Calculated properties

| Crystal | Symmetry | Case | expt. | Method | Remark | V/N [Å3/atom] |
|---|---|---|---|---|---|---|
| Pb3SnSSe3 | I4mm, no. 107 | - | - | BLYP | - | 31 |
| Ta2PdTe5Se | Cm, no. 8 | - | - | optB88-vdW | - | 28 |
| GeSiO4 | P-421m, no. 113 | (100) in-plane biaxial strain of -0.8% | - | rigid-ion Morse (force field) | - | 9 |
| Cu6Pt | Fmmm, no. 69 | - | - | DFT (PBEsol) | - | 12 |
| YCo2Si2 | I4/mmm | - | - | vdW-DF-C09 | - | 14 |
| Ni3Co5Fe2 | P3m1, no. 156 | - | - | DFT (r2SCAN) | - | 11 |
| MgZrIrAl | F-43m | - | - | MACE-MPA-0 (machine-learned potential) | - | 17 |
| GaGeS3 | P-31m, no. 162 | - | - | rev-vdW-DF2 | - | 21 |
| VZrS2Se2 | P-6m2, no. 187 | - | - | HSE06+D3(BJ) | - | 20 |
| Hg2PbZn3S6 | P1, no. 1 | - | - | PBEsol0 | - | 23 |
| CrZr4C2N3 | I4mm, no. 107 | - | - | DFT (r2SCAN) | not the ground state; doubtful | 12 |
| Sn2Pb4Se5Te | P3m1, no. 156 | external pressure of 4 GPa | - | MACE-MPA-0 (machine-learned potential) | - | 28 |
| SnCoAg2S4 | I-4, no. 82 | - | - | DFT (PBEsol) | - | 21 |
| AgSbS2 | P4mm | - | AgSbS2 (C2/c): volume = 23.17 Å³/atom (diffraction) | MS2 | - | 22 |
| Al6Co | R-3m, no. 166 | (11-20)-layered antiferromagnetic order | - | DFT (PBEsol) | - | 15 |
| HfTiS3Se | Pm | +1% biaxial strain in the (100) plane | - | rev-vdW-DF2 | - | 21 |
| ZnCd3Se4 | C2/m, no. 12 | - | - | DFT (PBEsol) | - | 22 |
| Al5BNP3As2 | Pm, no. 6 | - | - | DFT (r2SCAN) | - | 18 |
| Ag7Ir | Fm-3m, no. 225 | - | - | CHGNet 0.3.0 (machine-learned potential) | - | 17 |
| Sr3AlO4F | I4/mcm | - | - | SevenNet-l3i5 (machine-learned potential) | - | 15 |
| EuPtAl2 | R-3m | - | - | HSE12s | - | 23 |
| C6H8Al2O4 | P-1 | - | - | rVV10 | - | 10 |
| CoIr2W | Amm2, no. 38 | - | - | DFT (r2SCAN) | - | 14 |
| Zr2LaCd3 | P4/mmm, no. 123 | - | - | DFT (PBEsol) | - | 22 |